DFT results

crystal, symmetry, case, functional, remark, result, measured
ordered Ba₀.₅Sr₀.₅In₂P₂, P3̄m1, -, DFT (PBE), -, "calculated density 4.811 g/cc; average distance from each atom to its closest neighbor 2.769 Å; lattice parameter a 4.197 Å; c 18.29 Å; ⟨d_NN⟩ (P site, 3-fold coordination) 2.670 Å", -
ZnV₂O₆, C2, +2.4% biaxial strain in the (001) plane, PBE0, doubtful: this method may have relaxed the cell to another structure than the given one, calculated minimum direct energy gap 4.822 eV, "unstrained ZnV2O6 (C2/m): smallest direct gap = 2.6 eV (powder, diffuse reflectance)"
Ta₂O₅, I4/mmm, -, DFT (PBE), doubtful: it includes the strain energy of another functional's geometry, ΔH_f -2.7 eV atom⁻¹, "Ta2O5 (β): formation enthalpy = -489 kcal/mol (powder, 298.15 K, combustion bomb calorimetry)"
ordered W₀.₅Mo₀.₅O₃, Imma, +3.6% shear strain between [010] and [001], PET-OMAD-S (machine-learned potential), -, strain-induced change in total energy 2.875 meV atom⁻¹; shearing stress 1.829 GPa, -
ordered W₀.₅Mo₀.₅STe, P6̄m2, +1.6% biaxial strain in the (0001) plane, r2SCAN+rVV10, -, lowest optical phonon frequency at Γ (imaginary shown as negative) 27.75 1/cm, -
AlNbO₄, Pbcn, +1.2% biaxial strain in the (001) plane, DFT (r2SCAN), -, calculated VBM–CBM gap 3.1 eV, -
marcasite-type FeSe2, Pnnm, -1.5% uniaxial strain along [001], DFT (PBE), doubtful; without LO-TO splitting, maximum zone-center phonon frequency (no LO-TO splitting) 318 1/cm, -
BiSbSe₂Te, R3m, -, PBE+D3(BJ), -, atomic volume 29 Å^3/atom, -
YCuOS, Pmm2, at 10 GPa, DFT (PBEsol), doubtful, shortest Cu nearest-neighbour distance 2.023 Å, -
cubic Cs₂ZrI₆, -, -0.8% biaxial strain in the (001) plane, DFT (LDA), -, calculated VBM–CBM gap 1.4 eV, -
Nb₅CrSn₅, Immm, -, DFT (PBE), -, "calculated gap between occupied and unoccupied bands at the sampled k-points (may overestimate the band gap, reported as 0 below 0.1 eV) 0.00 eV", -
SrTiO3, Imma, -1.6% biaxial strain in the (001) plane, PW91, -, calculated minimum direct energy gap 1.956 eV, "unstrained SrTiO3 (cubic perovskite, Pm-3m): smallest direct gap = 3.75 eV"